Calculated properties

tetragonal BaLaFeO4(100) slab in I4mm, No. 107, 3.8 Å thick layer by DFT (PBEsol) => maximum atom-resolved spin moment 3.576 μB
orthorhombic Fe2CoSn3 in Cmmm, No. 65, Pt on the Co site (PtCo), site fraction 1/6 by SevenNet-0 (machine-learned potential) => energy of substitution -0.53 eV
tetragonal La2Cu4Zn3Ga in P-4m2, No. 115, neutral interstitial Ga (Ga_i), 30 atoms/cell by HISS => electronic density of states near the Fermi level (within about 0.4 eV) 0.422 states/eV per atom
HfNiSi in R-3m, (10-11) surface, 10.5 Å film by DFT (r2SCAN) => average nearest-neighbour interatomic distance 2.396 Å, height difference between the highest and lowest nuclei in the film 9.467 Å, minimum nearest-neighbour distance 2.213 Å
Ru2Co3, thin film exposing the (001) face, approx. thickness: 13 Å, orientation: {110} (parent cubic basis) by DFT (r2SCAN) => net magnetic moment μ 1.45 μB per atom
monoclinic ordered MoSe1.25Te0.75 in Pm, No. 6, neutral antisite Se on the Mo sublattice (SeMo) (site 3 of 4), relative to the pure elements, supercell of 24 atoms by vdW-DF2 (remark: doubtful: it includes the strain energy of another functional's geometry) => defect formation energy 4.31 eV
cubic K2NiF6(110) slab in Fm-3m, No. 225, 5.7 Å thick layer by r²SCAN+rVV10 => E_vac − E_CBM 5.97 eV
monoclinic KN2O2SF5 in P2_1/m, No. 11, P on the N site (PN) (2-fold site), site fraction 1/8 by rVV10 => energy of substitution -0.34 eV
monoclinic K2Na2PdPtAs4 in C2/m, No. 12 by DFT (PBEsol) => heat of formation -0.46 eV atom⁻¹
Sc2S3 in Fddd by DD-RSH-CAM => calculated max. energy gap near EF 2.321 eV, calculated energy gap between occupied and unoccupied states 2.321 eV [measured: optical gap 2.53 eV (at an unstated temperature, by diffuse reflectance, on a powder)]
monoclinic HgC4N2H4Br2 in C2/m, No. 12, neutral vacant N site (VN), 26 atoms/cell by r²SCAN+D3(BJ) => avg. 1NN radial relaxation around the defect (+ outward, − inward) -0.444 Å, largest displacement of a host atom 0.797 Å
tetragonal CoPtNi2(100) slab in I-4m2, No. 119, 9.0 Å thick layer by DFT (PBEsol) => net magnetic moment μ 0.93 μB per atom